First-principles data

DFT-PBE predicts that Si2(CN2)N2 (Aea2) has an average volume per atom of 13.6 Å³/atom.
DFT-r2SCAN predicts that A15 Ti3Ir has an average volume per atom of 15.6 Å³/atom. Experiment gives Ti3Ir (Pm-3n) a volume of 15.71 Å³/atom (diffraction).
DFT-r2SCAN gives Ba2Ag4HgAl5 (Amm2) an average volume per atom of 22.4 Å³/atom.
DFT-r2SCAN gives CsAgCl2 (P4/nmm) an average volume per atom of 31.6 Å³/atom. Experimentally, CsAgCl2 (Cmcm) has a volume of 29.84 Å³/atom (diffraction).
r2SCAN+rVV10 gives La3SbO3F3 (R3m) an average volume per atom of 17.9 Å³/atom.
DFT-r2SCAN gives LaPt2 (P6/mmm) an average volume per atom of 23.0 Å³/atom. Measurements on LaPt2 (Fd-3m) find a volume of 19.43 Å³/atom (diffraction).
DFT-r2SCAN predicts that Lu5Rh3 (P6_3/mcm) has an average volume per atom of 21.5 Å³/atom.
DFT-r2SCAN gives La5OsS3Cl (R3m) an average volume per atom of 26.6 Å³/atom.
DFT-HSE06 predicts that Cs4KF5 (R-3m) has an average volume per atom of 26.1 Å³/atom.
DFT-PBE predicts that Tb2PdCd (Fm-3m) has an average volume per atom of 24.1 Å³/atom.
DFT-r2SCAN gives BaMgSi (P6_3/mmc) an average volume per atom of 30.6 Å³/atom. In the lab, BaMgSi (P4/nmm) shows a volume of 27.88 Å³/atom (diffraction).
DFT-PBE predicts that TaPt (Cmcm) has an average volume per atom of 16.9 Å³/atom.
DFT-HSE06 gives CaCdO2 (I4_1/amd) an average volume per atom of 13.4 Å³/atom.
DFT-r2SCAN gives Th2Ru3Ga (R-3m) an average volume per atom of 18.8 Å³/atom.
DFT-r2SCAN gives TaB4 (Cmcm) an average volume per atom of 8.2 Å³/atom.
r2SCAN+rVV10 predicts that Ba2P2PoS5 (P1) has an average volume per atom of 28.1 Å³/atom.
DFT-r2SCAN gives SrAcInO4 (C2/m) an average volume per atom of 16.0 Å³/atom.
DFT-HSE06 gives AgMoO2F4 (P-1) an average volume per atom of 17.2 Å³/atom.
DFT-r2SCAN predicts that ZnHfN2 (Pna2_1) has an average volume per atom of 13.4 Å³/atom.
DFT-r2SCAN predicts that CsCuNi2S4 (Cmmm) has an average volume per atom of 24.0 Å³/atom.
r2SCAN+rVV10 gives TiCl3 (P-31c) an average volume per atom of 23.4 Å³/atom. In the lab, it shows a volume of 23.93 Å³/atom (diffraction).
DFT-r2SCAN predicts that TmNi3In2 (R3m) has an average volume per atom of 16.0 Å³/atom.
DFT-r2SCAN predicts that low-cristobalite AlPO4 has an average volume per atom of 14.7 Å³/atom. In the lab, AlPO4 (P3121) shows a volume of 12.89 Å³/atom (diffraction).
r2SCAN+U predicts that FeVO4 (Cmmm) has an average volume per atom of 11.7 Å³/atom. In experiments on FeVO4 (Cmcm), the volume is 11.86 Å³/atom (diffraction).